Calculated properties

YInAlN3 in I4mm
functional: SevenNet-0+D3(BJ) (machine-learned potential)
remark: without LO-TO splitting
highest optical phonon frequency at Γ: 632 cm^-1

Sb<sub>2</sub>Se<sub>2</sub>Te in R-3m, #166, under biaxial strain of +2% in the (0001) plane
functional: PET-OMat-S+D3(BJ) (machine-learned potential)
remark: without LO-TO splitting
highest optical phonon frequency at Γ: 169 cm^-1

hieratite (K<sub>2</sub>SiF<sub>6</sub>), uniaxial [111] strain of +3%
functional: r²SCAN
remark: without LO-TO splitting
highest optical phonon frequency at Γ: 735 cm^-1
observed: unstrained K2SiF6 (Fm-3m): highest zone-centre phonon = 740 cm⁻¹ (powder, infrared absorption in Nujol mull)

cubic SrTiO<sub>3</sub> in Pm-3m, #221, at 10 GPa
functional: GGA-PBEsol
remark: without LO-TO splitting
highest optical phonon frequency at Γ: 593 cm^-1
observed: SrTiO3 (cubic perovskite, Pm-3m) at ambient pressure: highest zone-centre phonon = 546.1 cm⁻¹ (single crystal, 300 K, FTIR reflectivity)

GeSc<sub>2</sub>Se<sub>4</sub> in I-4m2, #119
functional: PET-OMat-S (machine-learned potential)
remark: without LO-TO splitting
highest optical phonon frequency at Γ: 252 cm^-1

B3BiAsSb in P3m1
functional: GGA-PBE
remark: without LO-TO splitting
highest optical phonon frequency at Γ: 642 cm^-1

MgZnO2 in R-3m, +1% uniaxial strain along [11-20], other dimensions held
functional: GGA-PBEsol
remark: without LO-TO splitting
highest optical phonon frequency at Γ: 606 cm^-1

PtSe2, sheet
functional: GGA-PBE
remark: without LO-TO splitting
highest optical phonon frequency at Γ: 228 cm^-1